Benchmark for V3O5 (P2/c)

Curie-Weiss temperature
- measured: -97 K (magnetic susceptibility)
- measured: -338 K (monoclinic, low-temperature, below the 430 K transition)
- calculated, r2SCAN+U fit to orders: 187 K

Bulk modulus
- measured: 269 GPa (single crystal, isothermal, linear PV fit, diamond anvil cell XRD)
- calculated, r2SCAN+U+rVV10: 215 GPa
- calculated, r2SCAN+U: 210 GPa
- calculated, HSE06: 215.4 GPa

Volume
- measured: 10.24 Å³/atom (diffraction)
- calculated, r2SCAN+U+rVV10: 10.23 Å³/atom
- calculated, r2SCANh: 10.19 Å³/atom
- calculated, HSE06: 10.22 Å³/atom
- calculated, r2SCAN+U: 10.3 Å³/atom